crystal, space group, system, theory, remark, result, expt.
Y3Ru2Al, P4/mmm, -, DFT (r2SCAN), -, compression modulus 94 GPa, -
InGa2Al3As6, P3m1, uniaxially strained by +1.6% along [11-20], hybrid DFT (HSE06), -, calculated band-gap energy 1.26 eV, -
Zn3N2, P-3m1, -, DFT (PBEsol), -, density of states within about 0.2 eV of the Fermi energy 0.035 states/eV per atom, -
WTiMo2Te8, Imm2, uniaxially strained by -1.2% along [010], r²SCAN+rVV10, -, volume 25.9 Å^3/atom, -
fcc nickel, -, uniaxially strained by -1.5% along [111], BLYP, -, calculated band-gap energy 0.00 eV, "unstrained Ni (Fm-3m): band gap = 0 eV (a metal, no gap)"
PtAu3Pd3Al, C2/c, -, hybrid DFT (HSE06), -, density of states within about 0.4 eV of the Fermi energy 0.275 states/eV per atom, -
RbAgSiF6, P312, -, DFT-LDA, -, calculated band-gap energy 3.12 eV, -
TiIn2AlO6, R3, -, DFT (PBEsol), -, volume 10.9 Å^3/atom, -
WMo2Te6, C2/m, "+2.4% equibiaxial strain in (001), other strain components zero", HISS, -, calculated band-gap energy 0.00 eV, -
BaTa4S6, P4/mmm, -, hybrid DFT (HSE06), doubtful: it includes the strain energy of another functional's geometry, ΔEf -1.13 eV/atom, -
Ga2CS, I-42d, -, TASK, -, electron effective mass 0.34 mₑ, -
Ga2Al2NP3, Cm, +1% equibiaxial strain in (100), TPSS, -, electron effective mass 0.33 mₑ, -
Cr2Mn3Al, P4/mmm, at 10 gigapascals, rMS-RPBEl, -, density of states within about 0.2 eV of the Fermi energy 0.481 states/eV per atom, -
Ti4O5, I4/m, uniaxially strained by +1% along [001], HSE12s, -, volume 9.9 Å^3/atom, -
RaCrS2, P4/nmm, -, DFT (r2SCAN), without LO-TO splitting, highest Γ-point phonon frequency 315 cm^-1, -
Ba2CoCuN2, Pmmm, -, DFT (r2SCAN), -, volume 19.2 Å^3/atom, -
MgHfNi4, F-43m, -1.2% biaxial strain in the (001) plane, DFT (PBEsol), -, density of states within about 0.2 eV of the Fermi energy 0.681 states/eV per atom; E_strain 3.200 meV/atom; mean in-plane normal stress in the tension-positive convention -3.136 GPa, -
ZrMoGaC, P3m1, -, hybrid DFT (HSE06), -, volume 14.7 Å^3/atom, -
Zr4RhFe, I422, -, N12, -, ΔEf -0.36 eV/atom, -
zinc(II) oxide, P3m1, +2.4% equibiaxial strain in (0001), BLYP, -, volume 13.0 Å^3/atom, unstrained ZnO (P63mc): volume = 11.80 Å³/atom (diffraction)
LuScCu2O2Se2, P4mm, -3% uniaxial strain along [110], DFT (r2SCAN), -, strong-absorption onset (α = 10 μm⁻¹) 2.375 eV; R at 589 nm 28.94 %; real refractive index (589 nm) 3.321; extinction coefficient at 589 nm 0.154; real refractive index (193 nm) 2.575; extinction coefficient at 193 nm 2.122, -
InGa3N2As2, Cmm2, -, PET-OMAD-S (machine-learned potential), -, softest optical mode frequency at q = 0 (negative if unstable) 84.27 cm^-1, -
CoPdSi2, P2_1, -, MACE-MPA-0 (machine-learned potential), -, ΔEf -0.45 eV/atom, -
FeAl, Pm-3m, +1.6% biaxial strain in the (111) plane, hybrid DFT (HSE06), -, density of states within about 0.2 eV of the Fermi energy 0.336 states/eV per atom; DOS spin polarization near EF -44.83 %; maximum local spin moment 2.560 μ_B, unstrained FeAl (Pm-3m): ordered moment = 0 μB (for Fe)
Ga2Al5As4Bi3, R3m, -, optB88-vdW, doubtful: it includes the strain energy of another functional's geometry, ΔEf -0.25 eV/atom, -
InAl5PSb5, P3m1, cell parameters taken from InGa5PSb5, DFT (PBEsol), -, elastic constant C44 24.76 GPa; Poisson's ratio (Voigt–Reuss–Hill average) 0.297; polycrystalline longitudinal sound velocity 4.665 km s⁻¹; polycrystalline transverse sound velocity 2.506 km s⁻¹; Debye temperature from elastic constants 274.1 K, -
La2Rh4FeSb3, P-4m2, cell parameters taken from La2Rh4FeAs3, PET-OMat-S (machine-learned potential), -, compression modulus 204 GPa, -
Zn6S3Se2Te, R3m, [0001]–[1-100] shear strain: +4.5%, DFT (PBEsol), -, E_strain 3.395 meV/atom; τ_shear 1.103 GPa, -
GeSbTe3, P2_1/m, [010]–[100] shear strain: +2.25%, rev-vdW-DF2, -, E_strain 0.486 meV/atom; τ_shear 0.237 GPa, -
MnRhPt6, I4/mmm, -, SevenNet-l3i5 (machine-learned potential), -, G_Hill 69.82 GPa; modulus of elasticity (Hill average) 191.6 GPa; Poisson's ratio (Voigt–Reuss–Hill average) 0.372; polycrystalline longitudinal sound velocity 4.364 km s⁻¹; polycrystalline transverse sound velocity 1.968 km s⁻¹; Debye temperature from elastic constants 266.2 K, -
Ta5C3As2, R-3m, -, DFT (PBEsol), -, ΔEf -0.64 eV/atom, -
TiSnSSe3, -, two-dimensional crystal, DFT-LDA, -, density of states within about 0.2 eV of the Fermi energy 0.244 states/eV per atom, -